Calculated properties

Within r2SCAN, columbite-type MgNb2O6 is found to have a dν/dP of the highest-wavenumber mode of 3.9 cm-1/GPa, a Grueneisen coefficient of the highest-lying vibrational mode of 0.64, a γ_min for phonon modes with ω ≥ 50 cm-1 of -1.3 and a modulus of volume elasticity of 149 GPa.

BaGdO3 (space group Imma) was studied in r2SCAN, where its dν/dP of the highest-wavenumber mode equals 6.6 cm-1/GPa, its Grueneisen coefficient of the highest-lying vibrational mode equals 1.19, its γ_min for phonon modes with ω ≥ 50 cm-1 equals 0.32 and its modulus of volume elasticity equals 103 GPa.

pyrochlore Y2Pt2O7 was studied in r2SCAN, where its dν/dP of the highest-wavenumber mode equals 5.0 cm-1/GPa, its Grueneisen coefficient of the highest-lying vibrational mode equals 1.55, its γ_min for phonon modes with ω ≥ 50 cm-1 equals 0.74 and its modulus of volume elasticity equals 212 GPa.

LaPt (space group Cmcm) was studied in r2SCAN, where its dν/dP of the highest-wavenumber mode equals 2.5 cm-1/GPa, its Grueneisen coefficient of the highest-lying vibrational mode equals 1.70, its γ_min for phonon modes with ω ≥ 50 cm-1 equals 0.8 and its modulus of volume elasticity equals 89 GPa.

Within r2SCAN, ordered Hf0.75Ti0.25N (space group R-3m) is found to have a dν/dP of the highest-wavenumber mode of 3.2 cm-1/GPa, a Grueneisen coefficient of the highest-lying vibrational mode of 1.67, a γ_min for phonon modes with ω ≥ 50 cm-1 of 1.5 and a modulus of volume elasticity of 277 GPa.

CoNiSi4 (space group R-3m) was studied in r2SCAN, where its dν/dP of the highest-wavenumber mode equals 3.1 cm-1/GPa, its Grueneisen coefficient of the highest-lying vibrational mode equals 1.47, its γ_min for phonon modes with ω ≥ 50 cm-1 equals 1.47 and its modulus of volume elasticity equals 189 GPa.

Mn3Ge (space group Pmmn) was studied in r2SCAN, where its dν/dP of the highest-wavenumber mode equals 5.5 cm-1/GPa, its Grueneisen coefficient of the highest-lying vibrational mode equals 1.49, its γ_min for phonon modes with ω ≥ 50 cm-1 equals -0.2 and its modulus of volume elasticity equals 71 GPa. In experiments on Mn3Ge (hexagonal kagome, antiferromagnetic, P63/mmc), the bulk modulus is 65.9 GPa (single crystal, 300 K, resonant ultrasound spectroscopy).

benitoite (BaTiSi3O9) was studied in r2SCAN, where its dν/dP of the highest-wavenumber mode equals 7.1 cm-1/GPa, its Grueneisen coefficient of the highest-lying vibrational mode equals 0.75, its γ_min for phonon modes with ω ≥ 50 cm-1 equals -1.4 and its modulus of volume elasticity equals 120 GPa. When BaTiSi3O9 (P-6c2) is measured, the bulk modulus is 117.9 GPa (benitoite, low-pressure hexagonal, single crystal, single-crystal X-ray diffraction compression).

Cd4TeSe2S (space group I-42m) was studied in r²SCAN+rVV10, where its dν/dP of the highest-wavenumber mode equals 9.3 cm-1/GPa, its Grueneisen coefficient of the highest-lying vibrational mode equals 1.83, its γ_min for phonon modes with ω ≥ 50 cm-1 equals -1.4 and its modulus of volume elasticity equals 53 GPa.

Within r2SCAN, NbSiO4 (space group I41/amd) is found to have a dν/dP of the highest-wavenumber mode of 5.5 cm-1/GPa, a Grueneisen coefficient of the highest-lying vibrational mode of 1.09, a γ_min for phonon modes with ω ≥ 50 cm-1 of -5.2 and a modulus of volume elasticity of 211 GPa.

Ba4Ti3O10 (space group Fmm2) was studied in r2SCAN, where its dν/dP of the highest-wavenumber mode equals 4.3 cm-1/GPa, its Grueneisen coefficient of the highest-lying vibrational mode equals 0.67, its γ_min for phonon modes with ω ≥ 50 cm-1 equals -6.68 and its modulus of volume elasticity equals 103 GPa.

La3GaO6 (space group Cmc21) was studied in r2SCAN, where its dν/dP of the highest-wavenumber mode equals 4.0 cm-1/GPa, its Grueneisen coefficient of the highest-lying vibrational mode equals 0.76, its γ_min for phonon modes with ω ≥ 50 cm-1 equals 0.2 and its modulus of volume elasticity equals 123 GPa.

TmHg (space group Pm-3m) was studied in r2SCAN, where its dν/dP of the highest-wavenumber mode equals 2.9 cm-1/GPa, its Grueneisen coefficient of the highest-lying vibrational mode equals 2.80, its γ_min for phonon modes with ω ≥ 50 cm-1 equals 2.8 and its modulus of volume elasticity equals 80 GPa.

Within r2SCAN, SrAgSF (space group P4/nmm) is found to have a dν/dP of the highest-wavenumber mode of 5.4 cm-1/GPa, a Grueneisen coefficient of the highest-lying vibrational mode of 1.09, a γ_min for phonon modes with ω ≥ 50 cm-1 of 1.09 and a modulus of volume elasticity of 64 GPa.

Within r2SCAN, NaAlO2 (space group Pna21) is found to have a dν/dP of the highest-wavenumber mode of 5.4 cm-1/GPa, a Grueneisen coefficient of the highest-lying vibrational mode of 0.53, a γ_min for phonon modes with ω ≥ 50 cm-1 of 0.1 and a modulus of volume elasticity of 87 GPa.

MoAl12 (space group Im-3) was studied in r2SCAN, where its dν/dP of the highest-wavenumber mode equals 5.5 cm-1/GPa, its Grueneisen coefficient of the highest-lying vibrational mode equals 1.36, its γ_min for phonon modes with ω ≥ 50 cm-1 equals -0.1 and its modulus of volume elasticity equals 95 GPa.